ordered AlP$_{0.75}$As$_{0.25}$ in Amm2 / MACE-MPA-0+D3(BJ) (machine-learned potential) / volume 20.7 Å³/atom
NaCl-type SrSe / LAK / volume 31.7 Å³/atom; vs observed: volume = 30.23 Å³/atom (diffraction)